Computed values

Compound & Symmetry & System & Functional & Remark & Volume [Å³ per atom] & lab value \\
\hline
ordered CdS0.5Se0.5 & P3m1, #156 & P3m1 order with 38% unlike pairs & PBEsol & - & 26.5 & - \\
Ba2SrTi3O9 & P3m1 & +2% uniaxial strain along [1-100] & PBE & - & 13.2 & - \\
FeMoB8 & C2/m, #12 & - & PET-OMat-S (machine-learned potential) & - & 7.9 & - \\
GaAu2BSi2 & P-6m2, #187 & - & PET-OMAD-S (machine-learned potential) & - & 16.1 & - \\
bcc niobium metal & - & - & PBEsol & - & 17.4 & volume 18.56 Å³/atom (diffraction) \\
KSbF6 & P42/mcm & - & WC & - & 17.6 & - \\
ordered TaSi0.75Ge0.25 & Pmmm, #47 & - & PBEsol & - & 15.7 & - \\
GeSn5 & P3m1 & -4.5% uniaxial strain along [0001] & GFN1-xTB (tight binding) & - & 31.8 & - \\
Mn2CoPd & P-6m2 & - & PBE & not the ground state & 13.9 & - \\
ordered Mg0.5Cd0.5S & R-3m, #166 & at 12 GPa & PET-OMAD-S (machine-learned potential) & - & 16.5 & - \\
PtMoTi2Si4 & Pm, #6 & at 16 GPa & PET-MAD-S 1.6 (machine-learned potential) & - & 13.5 & - \\
Al7As4Sb3 & R3m & +1% biaxial strain in the (0001) plane & LDA & - & 25.2 & - \\